Calculated properties

Calculations on the (11-20) surface of Cd2SeTe (P3m1) (4.4 Å film) with DFT (LDA) yield an electron affinity of 3.77 eV.
Calculations on a 2D slab of BiInSb2Te6 (Cm) (2L) with r2SCAN+rVV10 (remark: doubtful) yield an electron affinity of 4.57 eV.
With DFT-PBE, we obtain for a (0001)-oriented corundum-type indium sulfide surface (11.7-Å-thick slab) an electron affinity of 5.84 eV.
With r2SCAN+rVV10, we obtain for a 2D slab of Sb2OTe2 (C2/m) (2L) an electron affinity of 4.16 eV.
With DFT (LDA), we obtain for a sheet of InGaSe2 (P-3m1) (1 layer) (remark: doubtful) an electron affinity of 4.60 eV.
As measured, In2O3 (Ia-3) has an electron affinity of 4.5 eV. With HSE06@PBE, we obtain for a (0001)-oriented rhombohedral indium oxide surface (9.7-Å-thick slab) an electron affinity of 4.92 eV.
Calculations on the (010) surface of Nb2AsP (Imm2) (3.4 Å film) with WC+SOC yield an electron affinity of 4.87 eV.
With LAK, we obtain for the (010) surface of MgSn2O3 (P21/m) (8.0 Å film) an electron affinity of 3.08 eV.
Calculations on a (100)-oriented KLaTiO4 surface (P4/nmm) (7.6-Å-thick slab) with DFT-HSE06 yield an electron affinity of 1.03 eV.
Experimentally, WS2 (R3m) has an electron affinity of 3.62 eV (film, 1 layer, inverse photoemission with UPS). Calculations on a 2D slab of tungstenite (tungsten disulfide) (P6_3/mmc) (number of layers: 1) with PW91 yield an electron affinity of 3.87 eV.
Calculations on a (001)-oriented pyrite-type CdS2 surface (Pa-3) (12.6-Å-thick slab) with DFT-PBEsol (remark: doubtful: the k-points may have missed a band edge, or a crossing of bands) yield an electron affinity of 3.80 eV.
Calculations on the (010) surface of ScInAlN3 (Imm2) (6.7 Å film) with WC yield an electron affinity of 2.94 eV.
In experiments on InSb (phase not stated), the electron affinity is 4.59 eV (77 K). Calculations on a (10-10)-oriented wurtzite indium antimonide surface (P6_3mc) (15.9-Å-thick slab) with PW91 yield an electron affinity of 3.94 eV.
With DFT-PBE, we obtain for the (001) surface of rock-salt ScN (Fm-3m) (4.5 Å film) an electron affinity of 2.85 eV.
Calculations on a (11-20)-oriented HfSiC2 surface (R3m) (8.2-Å-thick slab) with DFT-PBEsol yield an electron affinity of 3.11 eV.
With DFT (LDA), we obtain for a 2D slab of MoS2 (molybdenum disulfide) an electron affinity of 4.50 eV.